Simulation summary

| Crystal | Space group | System | Functional | Remark | Result | measured |
|---|---|---|---|---|---|---|
| RhCoAl2 | P4/mmm | - | DFT-PBE | - | net spin moment 0.05 μ_B/atom | - |
| Pt3In3Sn2 | Pmm2 | -0.5% biaxial strain in the (100) plane | DFT-PBE | doubtful: the k-mesh, or the interpolation on it, may be too coarse | atomic volume 23.0 Å³ per atom | - |
| corundum-type Ga$_2$O$_3$ | - | uniaxial strain ε = -0.75% along [1-100] | MACE-MPA-0 (machine-learned potential) | - | atomic volume 9.9 Å³ per atom | unstrained Ga2O3 (C2/m): volume 10.44 Å³/atom (273 K, diffraction) |
| AgPd$_6$AuSn$_4$ | P-3m1 | at 1.5 GPa | DFT-r2SCAN | - | theoretical E$_g$ 0.00 eV | - |
| CuSbSe$_2$ | R3m | - | PET-OMAD-S (machine-learned potential) | - | atomic volume 25.0 Å³ per atom | - |
| LaSc$_2$RuO$_6$ | R3 | - | DFT-PBEsol | - | crystallographic density D$_x$ 5.721 g/cm³; avg. NN distance r$_{NN}$ 2.061 angstrom; lattice parameter a 5.444 angstrom; c 14.45 angstrom; average nearest-neighbor distance at the 6-coordinate Ru site 2.088 angstrom | - |
| Ti2Si2N4SO | Cm | -0.5% biaxial strain in the (001) plane | DFT-PBE | - | lattice parameter a 5.309 angstrom; unit-cell edge length b 9.806 angstrom; c 5.196 angstrom; crystallographic density D$_x$ 3.186 g/cm³; avg. NN distance r$_{NN}$ 1.793 angstrom; smallest first-neighbour distance of titanium 1.866 angstrom | - |
| GeSnN$_2$ | R-3m | - | MACE-MPA-0 (machine-learned potential) | - | E$_f$ 0.50 eV/atom | - |
| W$_2$O$_3$S$_3$ | Cmm2 | uniaxial strain ε = +1% along [010] | PBE+D3(BJ) | - | total energy per atom referenced to zero strain 0.275 meV/atom; uniaxial stress (+ tensile, − compressive) 0.472 GPa | - |
| Sn$_3$Sb$_4$ | I-43d | at 3 GPa | SevenNet-l3i5 (machine-learned potential) | - | atomic volume 27.1 Å³ per atom | - |
| Cd$_2$Ta$_2$O$_7$ | Fd-3m | uniaxial strain ε = +3% along [110] | MACE-MPA-0 (machine-learned potential) | - | total energy per atom referenced to zero strain 7.627 meV/atom; uniaxial stress (+ tensile, − compressive) 6.025 GPa | - |
| AuO2 | Fmmm | - | optB88-vdW | - | electronic density of states near the Fermi level (within about 0.2 eV) 0.793 states/eV per atom; Fermi-surface average of v$_F$ 2.421 10⁵ m/s | - |
| SrCaTi$_2$O$_6$ | I-42m | -0.8% (001) biaxial strain | rigid-ion Morse (force field) | - | atomic volume 11.6 Å³ per atom | - |
| PtPdGe$_2$ | Pmn2$_1$ | uniaxial strain ε = +2% along [100] | DFT-PBE | - | atomic volume 16.8 Å³ per atom | - |
| MgHgS$_2$ | P4/mmm | - | DFT-r2SCAN | - | atomic volume 19.6 Å³ per atom | - |
| WRhCd$_2$ | Fm-3m | - | DFT (LDA) | doubtful: it includes the strain energy of another functional's geometry | E$_f$ 0.71 eV/atom | - |
| Ba2ScTaO6 | P4/mmm | P4/mmm order with 33% unlike pairs | HSEsol | doubtful: it includes the strain energy of another functional's geometry | total-energy difference E − E(ordered Pmm2) 0.503 meV/atom | - |
| SrMnTiSe$_4$ | Imma | +3% (001) biaxial strain | DFT (LDA) | - | electronic density of states near the Fermi level (within about 0.4 eV) 0.303 states/eV per atom; spin polarization near the Fermi level 47.98 %; largest atomic spin magnetic moment 4.311 Bohr magnetons | - |
| NbMoNi$_6$ | P-6m2 | - | WC | - | electronic density of states near the Fermi level (within about 0.2 eV) 0.705 states/eV per atom | - |
| greenockite (CdS) | - | +2% (10-10) biaxial strain | DFT-PBEsol | - | c 6.855 angstrom; crystallographic density D$_x$ 4.753 g/cm³; avg. NN distance r$_{NN}$ 2.533 angstrom; smallest first-neighbour distance of sulfur 2.533 angstrom; longest center-to-vertex distance in the S coordination polyhedron 2.550 angstrom; (10-10) out-of-plane strain -2.248 % | unstrained CdS (greenockite, P63mc): density 4.9 g/cm³ (298 K); unstrained CdS (wurtzite, P63mc): a = 4.14, c = 6.72 Å (298 K) |
| CrMoN$_2$ | P3m1 | - | DFT-PBE | - | electronic density of states near the Fermi level (within about 0.4 eV) 0.532 states/eV per atom | - |
| MgZn$_2$O$_3$ | P-3m1 | at 6 GPa | DFT-PBE | - | relative volume variation -3.398 % | - |
| Co$_3$BN$_3$ | P4/mmm | - | DFT-PBEsol | not the ground state | atomic volume 8.3 Å³ per atom | - |
| Al2PAs | Cm | - | DFT (LDA) | - | theoretical direct band gap 1.693 eV | - |
| pyrite-type CoTe$_2$ | - | - | SevenNet-l3i5 (machine-learned potential) | doubtful: it includes the strain energy of another functional's geometry | total-energy difference E − E_Pnnm 20.44 meV/atom | - |
| Ta$_2$Nb$_3$N$_5$ | C2/m | - | r2SCAN+rVV10 | - | electronic density of states near the Fermi level (within about 0.2 eV) 0.380 states/eV per atom | - |
| GeSiCSn | P3m1 | (0001) biaxial strain, ε$_∥$ = +2.4%, ε$_⊥$ = 0 | DFT-r2SCAN | - | theoretical E$_g$ 0.00 eV | - |
| ScGaO$_3$ | Pm-3m | - | DFT-PBE | - | electronic density of states near the Fermi level (within about 0.2 eV) 1.014 states/eV per atom | - |
| Sr$_2$GaSbO$_6$ | P4/mmm | fixed Ba$_2$GaSbO$_6$ cell | DFT-r2SCAN | - | VRH shear modulus G 82.66 GPa; VRH-averaged elastic modulus E 199.6 GPa; second-order elastic constant C$_{11}$ 244.6 GPa; second-order elastic constant C$_{12}$ 67.48 GPa; second-order elastic constant C$_{13}$ 63.76 GPa | - |
| TiRuIrAl | P4mm | - | PET-MAD-S 1.6 (machine-learned potential) | - | lowest optical-branch frequency at the BZ center (negative for an imaginary mode) 128.7 cm⁻¹ | - |
| Al$_3$Ga$_3$WO$_{12}$ | R3 | - | DFT-PBE | doubtful | conduction-band effective mass 4.74 m_0 | - |
| Mg3ZnO4 | P3m1 | - | DFT-PBEsol | - | hole effective mass (harmonic mean over directions) 1.002 m_0 | - |